Simulation summary

Task: estimate the PBE+D3(BJ) result for WMoSe4 (space group P-6m2).
Answer: static dielectric constant 14.0

Q: What does PBE+D3(BJ) give for AlPS4 (space group P-42c) (+2.4% biaxial strain in the (001) plane)?
A: The static dielectric constant is 6.5.

Task: estimate the PBE+D3(BJ) result for trigonal Pd3P2S8 (space group P-3m1, no. 164).
Answer: static dielectric constant 8.1

Task: estimate the DFT-PBE result for cubic Na2MoO4 (-0.75% (111) biaxial strain).
Answer: static dielectric constant 6.5
Experiment gives unstrained Na2MoO4 (α, Fd-3m) a static permittivity of 4.1 (ceramic, at 13.394 GHz, sintered at 660 °C).

Task: estimate the DFT-PBE result for CsCl-type CsBr (space group Pm-3m, no. 221).
Answer: static dielectric constant 9.6
As measured, CsBr (Pm-3m) has a static permittivity of 6.68 (CsCl structure, 300 K).

Task: estimate the DFT-PBEsol result for trigonal Sc3Al2InN6 (space group P31m, no. 157).
Answer: static dielectric constant 12.7

Task: estimate the DFT (LDA) result for cubic ordered Mg0.75Zn0.25O (space group Pm-3m, no. 221) (pressurized to 15 GPa).
Answer: static dielectric constant 9.9

Q: What does PBE+D3(BJ) give for GeS2 (space group P42/nmc) (remark: doubtful)?
A: The static dielectric constant is 9.5.

Task: estimate the DFT-PBEsol result for cubic SnHfO4 (space group F-43m, no. 216).
Answer: static dielectric constant 3.9

Task: estimate the DFT-PBE result for orthorhombic ZrGeO4 (space group Cmmm, no. 65) (remark: doubtful).
Answer: static dielectric constant 26.8

Task: estimate the DFT-PBEsol result for Al2PAs (space group Pmn21) (remark: doubtful).
Answer: static dielectric constant 11.1

Task: estimate the DFT (r2SCAN) result for perovskite BaZrS3 (under biaxial strain of +3% in the (100) plane, other dimensions fixed) (remark: doubtful).
Answer: static dielectric constant 47.4
As measured, unstrained BaZrS3 (distorted perovskite (GdFeO3 type), Pnma) has a static permittivity of 80 (single crystal, impedance spectroscopy).